{"compound": "cubic nickel diarsenide", "space_group": "Fm3̄m, no. 225", "measured": "NiAs2 (rammelsbergite, Pnnm): density = 7.088 g/cm³ (299 K, X-ray cell volume)", "method": "DFT-PBEsol", "a-axis lattice constant [Å]": 5.782, "theoretical density [g/cm3]": 7.167, "mean nearest-neighbour distance [Å]": 2.504, "shortest Ni–X distance (X in the first shell) [Å]": 2.504, "maximum distance from Ni to its first-shell neighbors [Å]": 2.504}
{"compound": "wurtzite GaN", "space_group": "P63mc", "system": "+1.2% biaxial strain in the (11-20) plane", "measured": "unstrained GaN (P63mc): highest zone-centre phonon = 692 cm⁻¹ (300 K, inelastic x-ray scattering)", "method": "DFT-PBEsol", "remark": "without LO-TO splitting", "highest optical phonon frequency at Γ [1/cm]": 659}
{"compound": "WNb2", "space_group": "P-3m1", "system": "+1% biaxial strain in the (0001) plane", "method": "DFT (LDA)", "remark": "without LO-TO splitting", "highest optical phonon frequency at Γ [1/cm]": 226}
{"compound": "monoclinic hafnium titanate", "space_group": "Pc, no. 7", "measured": "HfTiO4 (orthorhombic alpha-PbO2 type, disordered, Pbcn): formation enthalpy = -2034 kJ/mol (powder, 298 K, oxide-melt solution calorimetry with tabulated oxide enthalpies)", "method": "WC", "remark": "doubtful: it includes the strain energy of another functional's geometry", "E_form [eV per atom]": -3.47}
{"compound": "trigonal In₄TeSe₂S", "space_group": "P3m1, no. 156", "method": "PET-OMat-S+D3(BJ) (machine-learned potential)", "cell volume per atom [Å³/atom]": 30.1}
{"compound": "trigonal MgCdSe₂", "space_group": "P3m1, no. 156", "method": "DFT-PBE", "remark": "doubtful", "total (electronic + ionic) dielectric constant": 9.0}
{"compound": "rhombohedral LiAuBr₂", "space_group": "R3̄m, no. 166", "method": "DFT-PBEsol", "electron effective mass m* [m0]": 0.24}
{"compound": "cubic FeMg₂TaO₆", "space_group": "Fm3̄m, no. 225", "method": "DFT-PBE", "N(E) within ~0.2 eV of E_F [states/eV per atom]": 0.340, "near-E_F spin polarization [%]": -97.43, "largest single-site spin moment (m_max) [μ_B]": 0.901}
{"compound": "orthorhombic LiAlNb₂O₆", "space_group": "Pmm2, no. 25", "system": "external pressure of 2 GPa", "method": "DFT-r2SCAN", "N(E) within ~0.2 eV of E_F [states/eV per atom]": 0.332}
{"compound": "WMoTe4", "space_group": "P-6m2", "system": "+3% biaxial strain in the (0001) plane, other dimensions held", "method": "GW (G0W0 from PBE)", "computed band gap E_g [eV]": 0.84}
{"compound": "cubic zirconium nitride", "space_group": "F4̄3m, no. 216", "measured": "ZrN (Fm-3m): volume = 11.99 Å³/atom (diffraction)", "method": "DFT (LDA)", "cell volume per atom [Å³/atom]": 14.7}
{"compound": "CoAl", "space_group": "P213", "system": "+1.2% shear strain between [110] and [001]", "measured": "unstrained CoAl (Pm-3m): band gap = 0 eV (metallic, no gap)", "method": "DFT-PBEsol", "computed band gap E_g [eV]": 0.00}
{"compound": "monoclinic SnCSi₂O₈", "space_group": "C2, no. 5", "system": "external pressure of 4 GPa", "method": "DFT-PBE", "a-axis lattice constant [Å]": 6.286, "unit-cell parameter b [Å]": 6.309, "lattice parameter c [Å]": 7.020, "theoretical density [g/cm3]": 3.756, "mean nearest-neighbour distance [Å]": 1.562, "shortest Si–X distance (X in the first shell) [Å]": 1.631}
{"compound": "rhombohedral MgCdSSe", "space_group": "R3m, no. 160", "system": "keeping the MgPbSSe lattice", "method": "DFT-PBEsol", "computed band gap E_g [eV]": 0.55}
{"compound": "rhombohedral GeSc₂Te₄", "space_group": "R3̄m, no. 166", "method": "DFT (LDA)", "electron effective mass m* [m0]": 0.77}
{"compound": "trigonal LaCrTeO₆", "space_group": "P3̄1m, no. 162", "method": "HSE03", "computed band gap E_g [eV]": 0.00}
{"compound": "PbSnO₂", "system": "nanosheet, uniaxial ε = +0.75% along the shortest lattice translation", "method": "DFT-r2SCAN", "remark": "doubtful", "EA [eV]": 3.11}
{"compound": "orthorhombic MoGa₄", "space_group": "Immm, no. 71", "method": "PET-OMat-S (machine-learned potential)", "E_form [eV per atom]": 0.10}
{"compound": "tetragonal Zn₂SSe", "space_group": "P4̄m2, no. 115", "system": "+2% biaxial strain parallel to (001), zero out-of-plane strain", "method": "Stillinger-Weber (force field)", "strain energy per atom [meV per atom]": 9.115, "direction-averaged in-plane stress σ_ip (positive for tension) [GPa]": 3.289}
{"compound": "orthorhombic Hf₂Au₃Ga₃", "space_group": "Amm2, no. 38", "method": "RPBE", "N(E) within ~0.2 eV of E_F [states/eV per atom]": 0.532}
{"compound": "orthorhombic MnCu₃", "space_group": "Cmmm, no. 65", "method": "DFT-PBEsol", "remark": "not the ground state", "cell volume per atom [Å³/atom]": 11.9}
{"compound": "monoclinic Be₅CoO₆", "space_group": "Cm, no. 8", "method": "DFT (LDA)", "remark": "not the ground state", "theoretical density [g/cm3]": 3.783, "mean nearest-neighbour distance [Å]": 1.643, "a-axis lattice constant [Å]": 10.13, "unit-cell parameter b [Å]": 2.702, "lattice parameter c [Å]": 6.647, "conventional-cell β [deg]": 105.2}
{"compound": "monoclinic Sn₃Ge₂SiN₈", "space_group": "C2/m, no. 12", "system": "-1% strain applied along the [001] axis", "method": "DFT-PBEsol", "cell volume per atom [Å³/atom]": 11.2}
{"compound": "tetragonal Ba₂BiNbO₆", "space_group": "P4/mmm, no. 123", "method": "DFT-PBE", "cell volume per atom [Å³/atom]": 16.2}